DFT results

At the MACE-MPA-0 (machine-learned potential) level, BGaPSb (space group P3m1, #156) (remark: without LO-TO splitting) shows a top optical phonon of 432 cm-1.
At the GGA-PBEsol level, CGeMoW (space group P3m1, #156) (remark: without LO-TO splitting) shows a top optical phonon of 596 cm-1.
At the GGA-PBEsol level, GaBAsSb (space group R3m) (+2.4% biaxial strain in the (0001) plane) (remark: without LO-TO splitting) shows a top optical phonon of 601 cm-1.
At the PET-MAD-S 1.6 (machine-learned potential) level, ScInN2 (space group R3m) (remark: without LO-TO splitting) shows a top optical phonon of 578 cm-1.
At the GGA-PBEsol level, AlB2-type molybdenum diboride (pressurized to 16 GPa) (remark: without LO-TO splitting) shows a top optical phonon of 916 cm-1.
According to PET-OMAD-S (machine-learned potential), IrRu (space group P-3m1, #164) (remark: without LO-TO splitting) has a top optical phonon of 259 cm-1.
According to GGA-PBEsol, CHf4N3 (space group Pm-3m, #221) (remark: without LO-TO splitting) has a top optical phonon of 587 cm-1.
According to GGA-PBEsol, MgO2Zn (space group R-3m, #166) (biaxially strained by -0.75% in the (11-20) plane) (remark: without LO-TO splitting) has a top optical phonon of 542 cm-1.
At the r²SCAN level, CsCl-type AgLi (space group Pm-3m, #221) (biaxially strained by -1% in the (110) plane) (remark: without LO-TO splitting) shows a top optical phonon of 340 cm-1.
At the PET-OMAD-S (machine-learned potential) level, AlGaLi (space group P6_3/mmc, #194) (remark: without LO-TO splitting) shows a top optical phonon of 364 cm-1.
According to r²SCAN, Nb2AsP (space group P-6m2) (remark: without LO-TO splitting) has a top optical phonon of 352 cm-1.
According to PET-OMat-S (machine-learned potential), CoW2 (space group Fm-3m, #225) (remark: without LO-TO splitting) has a top optical phonon of 177 cm-1.
At the r²SCAN level, BLaMgN (space group P4/nmm, #129) (remark: without LO-TO splitting) shows a top optical phonon of 1064 cm-1.
At the PET-OMat-S (machine-learned potential) level, tetragonal yttrium dicarbide (space group I4/mmm, #139) (uniaxial strain ε = -1% along [001]) (remark: without LO-TO splitting) shows a top optical phonon of 1655 cm-1.
At the r²SCAN level, Hf2Ni3S2 (space group R-3m, #166) (remark: without LO-TO splitting) shows a top optical phonon of 350 cm-1.
At the PET-OMAD-S (machine-learned potential) level, C2TaTi (space group R-3m, #166) (remark: without LO-TO splitting) shows a top optical phonon of 713 cm-1.
At the GGA-PBEsol level, AlIn2P2Sb (space group I-4m2, #119) (remark: without LO-TO splitting) shows a top optical phonon of 378 cm-1.
At the GGA-PBEsol level, low quartz (silica) (pressurized to 4 GPa) (remark: without LO-TO splitting) shows a top optical phonon of 1126 cm-1. Experiment gives SiO2 (P3221) at ambient pressure a highest zone-centre phonon of 1157 cm⁻¹ (1.5 K, infrared reflectivity fit).
At the GGA-PBEsol level, C4Nb2TaTi (space group I-4m2, #119) (remark: without LO-TO splitting) shows a top optical phonon of 662 cm-1.
According to GGA-PBE, cubic ReO3 (space group Pm-3m) (remark: without LO-TO splitting) has a top optical phonon of 703 cm-1.
According to GGA-PBEsol, W2CSi (space group P-6m2) (remark: without LO-TO splitting) has a top optical phonon of 622 cm-1.
At the PET-OMAD-S (machine-learned potential) level, Hg2Na (space group P6/mmm, #191) (remark: without LO-TO splitting) shows a top optical phonon of 128 cm-1.
According to GGA-PBEsol, NaPb3 (space group Pm-3m) (remark: without LO-TO splitting) has a top optical phonon of 145 cm-1.
According to GGA-PBEsol, C4NbTa3 (space group Cmmm, #65) (remark: without LO-TO splitting) has a top optical phonon of 683 cm-1.